| Crystal | Space group | Case | Functional | Remark | Result | expt. |
|---|---|---|---|---|---|---|
| MgSbF5 | C2/c, monoclinic | - | r2SCAN meta-GGA | - | shear modulus 22 GPa; tensile modulus 56 GPa | - |
| Cu3BiSe4 | Cm, monoclinic | temperature: 300 | r2SCAN meta-GGA | - | four-phonon scattering rate of heat-carrying phonons normalized to their total rate at 300 K (Boltzmann equation, r2SCAN functional) 12.6 %; phonon MFP at 50% of cumulative κL at 300 K from the Boltzmann transport equation with r2SCAN 18.3 nm | - |
| Li4Ni3Ti3Sb2O16 | C2 | - | r²SCAN+U | - | ρ_calc 4.63 g/cm³; energy relative to the most stable decomposition products 14 meV atom⁻¹ | - |
| PdMnSb6 (10-1) | C2/m, monoclinic | - | r2SCAN meta-GGA | - | WF 4.66 eV | - |
| copper titanate | P-1, triclinic | - | Boltzmann equation in r²SCAN+U | - | wave-like tunneling fraction of the lattice thermal conductivity at 300 K from the Boltzmann transport equation with r2SCAN+U 7.00 %; r2SCAN+U average phonon linewidth-to-frequency ratio at 300 K 2.5 % | - |
| Th2C2As | C2/m, monoclinic | spin-orbit: if heavy | the Boltzmann equation for a metal (on r²SCAN's electron-phonon coupling, with PBEsol's spin-orbit correction) | - | r2SCAN electron-phonon resistivity at 300 K, SOC-corrected where applicable 38.34 micro-ohm cm; electrical resistivity due to phonon scattering at 300 K in the direction of highest conductivity (r²SCAN plus any spin-orbit coupling correction) 18.67 micro-ohm cm; r2SCAN electrical resistivity anisotropy ratio (max/min, including any SOC correction) 13.10; conduction-electron mean free path at 300 K calculated with r2SCAN plus any correction for spin-orbit interaction 5.7 nm; electron transport relaxation time τtr at 300 K (Drude model, r2SCAN, incl. any SOC correction) 9.6 fs; electrical resistivity of a square nanowire 8 nm wide at 300 K (r2SCAN, with any SOC correction) 26.6 micro-ohm cm | - |
| Ni5Th | P6/mmm, hexagonal | - | r2SCAN meta-GGA | - | mean atomic volume 13.7 Å³/atom | volume 13.96 Å³/atom (diffraction) |
| V3Se | I-42m, tetragonal | - | r2SCAN meta-GGA | - | ρ_calc 7.06 g/cm³; energy relative to the most stable decomposition products 225 meV atom⁻¹; cohesive energy Ec 4.44 eV atom⁻¹; density of states at the Fermi energy 0.82 per eV per atom | - |
| Nd4SbTe3 | Cmmm, orthorhombic | - | r²SCAN+rVV10 | - | ρ_calc 7.04 g/cm³; energy relative to the most stable decomposition products -1 meV atom⁻¹; density of states at the Fermi energy 0.50 per eV per atom | - |
| Mg3SeS2 | P-3m1, trigonal | temperature: 300 | r2SCAN meta-GGA | - | r2SCAN Boltzmann-transport lattice thermal conductivity κl along the best-conducting direction at 300 K 6.00 W/(m K); isotopically pure average lattice thermal conductivity at 300 K (r2SCAN, BTE) 5.87 W/(m K); four-phonon scattering rate of heat-carrying phonons normalized to their total rate at 300 K (Boltzmann equation, r2SCAN functional) 12.2 %; phonon MFP at 50% of cumulative κL at 300 K from the Boltzmann transport equation with r2SCAN 14.0 nm; phononic thermal conductivity κph parallel to the crystallographic a axis at 300 K from the BTE at the r2SCAN level 6.00 W/(m K); lattice contribution to the thermal conductivity along b at 300 K (Boltzmann transport, r2SCAN meta-GGA) 6.00 W/(m K) | - |
| Zn2Zr4O | C2/m, monoclinic | - | r2SCAN meta-GGA | - | electrical resistivity due to phonon scattering at 300 K in the direction of highest conductivity (r²SCAN plus any spin-orbit coupling correction) 49.43 micro-ohm cm | - |
| Sc3SiC | Pm-3m, cubic | - | G₀W₀@r²SCAN | - | hot-electron lifetime at 2 eV (G0W0) 3.7 fs; hot-electron inelastic mean free path at 2 eV calculated with G0W0 1.0 nm; hot-electron inelastic mean free path at 5 eV calculated with G0W0 0.3 nm; inelastic lifetime τ of 2 eV holes in the G0W0 approximation 11.0 fs; inelastic mean free path (IMFP) of 2 eV holes from G₀W₀ 2.6 nm | - |
| ScY3S6 | Pnnm, orthorhombic | - | r2SCAN meta-GGA | - | r2SCAN Boltzmann-transport lattice thermal conductivity κl along the best-conducting direction at 300 K 3.76 W/(m K) | - |
| Mg2ZnS3 | Cmc21 | temperature: 300 | r²SCAN+rVV10 | - | c-axis lattice thermal conductivity at 300 K from the Boltzmann transport equation with r2SCAN 15.59 W/(m K) | - |
| Zr8Mg | I4/mmm, tetragonal | - | r2SCAN meta-GGA | - | calculated bandgap energy 0.00 eV | - |
| CrAcSrO4 | I4mm, tetragonal | - | r²SCAN, at 300 K with vibrations | - | r2SCAN volume at 300 K including vibrational effects 13.99 Å³/atom | - |
| trigonal yttrium oxysulfide | - | - | r²SCAN+rVV10 | - | magnetic moment per atom 0.00 Bohr magnetons per atom | - |
| Ba2NaO | Cmme, orthorhombic | - | Meep, on r²SCAN+rVV10 | - | contrast for dense lines and spaces on the mask 99.8 %; mask ΔBF between two pitches 7.5 nm | - |
| NbNiP | Pnma | - | r²SCAN+rVV10 | - | ρ_calc 7.91 g/cm³; energy relative to the most stable decomposition products -31 meV atom⁻¹; cohesive energy Ec 6.01 eV atom⁻¹; density of states at the Fermi energy 0.17 per eV per atom | - |
| CuNi2Si4 | R-3m, rhombohedral | - | r2SCAN meta-GGA | - | E_f -0.28 eV atom⁻¹ | - |
| orthorhombic barium digermanide | - | temperature: 600, bands: hse06, carriers: holes, doping: 19 | AMSET without the carriers' screening of phonons (r²SCAN's bands fitted to HSE06's, with spin-orbit coupling) | - | thermoelectric power from AMSET for 10¹⁹ holes/cm³ at 600 K 338 μV K⁻¹; (S²σ)_max for hole doping (AMSET, T = 600 K) 5.9 μW/(cm K²); AMSET best-axis power factor S²σ at optimal hole doping at 600 K 10.8 μW/(cm K²); p-type power factor anisotropy at 600 K (AMSET, best-axis peak over worst-axis value at the same doping) 3.7; peak p-type ZT at 600 K with an assumed lattice thermal conductivity 0.31 | - |
| Al2SiS | I-42d, tetragonal | - | time-dependent r²SCAN | - | main peak position of the TDDFT energy-loss function 16.2 eV | - |
| CaAg | Cmcm | (150) surface | r²SCAN+rVV10 | - | surface energy γ 0.79 J m⁻² | - |
| calcite LuBO3 | R-3c | - | r²SCANh | - | static dielectric constant 11.3 | - |
| In2Y2Se5 | P3m1, trigonal | - | r²SCAN+rVV10 | - | shear modulus 11 GPa; tensile modulus 30 GPa | - |
| Rh2DySi2 (104) | P4/nmm, tetragonal | - | r2SCAN meta-GGA | - | surface energy γ 1.77 J m⁻² | - |
| molybdenum(III) oxide | R-3c, rhombohedral | temperature: 300 | Boltzmann equation in the hybrid HSE06 | without scattering by spins, k-mesh untested | HSE06-BTE ⟨κl⟩ at 300 K 7.70 W/(m K); smallest principal value of the HSE06 BTE lattice thermal conductivity tensor at 300 K 4.28 W/(m K); lattice thermal conductivity anisotropy ratio κ_max/κ_min at 300 K (BTE, HSE06) 3.39 | - |
| In4SeS3 | Pmn21, orthorhombic | - | r²SCAN+rVV10 | - | magnetic moment per atom 0.00 Bohr magnetons per atom | - |
| BaCo3P4O14 | P21/c, monoclinic | - | Boltzmann equation in r²SCAN+U | - | wave-like tunneling fraction of the lattice thermal conductivity at 300 K from the Boltzmann transport equation with r2SCAN+U 17.00 %; average frequency-normalised phonon broadening at 300 K from r2SCAN+U Boltzmann transport calculations 2.00 % | - |
| ZnMoO4 | P2/c | gap: own, wavelength: 589, thickness: 500 | r²SCAN with independent particles and r²SCANh's gap, at long wavelengths | - | n(0) (IPA) 2.385; zero-frequency birefringence at the independent-particle level 0.201 | - |
| Y4CN | C2/m, monoclinic | - | a learned potential, harmonic, on a structure that the potential relaxed and DFT didn't | - | minimum optical mode frequency at Γ from a machine-learning force field (MLFF, imaginary modes negative) 123 1/cm; MLIP highest zone-center phonon frequency without the non-analytical correction 488 1/cm; lowest phonon frequency at cell-doubling wavevectors from a machine-learning potential (negative if imaginary) 43 1/cm; wavenumber of the largest imaginary mode from a machine-learned force field (written as negative, 0 if absent) 0 1/cm; upper limit of the phonon spectrum predicted by an ML potential 505 1/cm; mean phonon frequency ⟨ω⟩ (MLIP) 234 1/cm | - |
| Ti3HfN4 | Cmmm, orthorhombic | - | DFT (PBEsol) | - | compression modulus 290 GPa | - |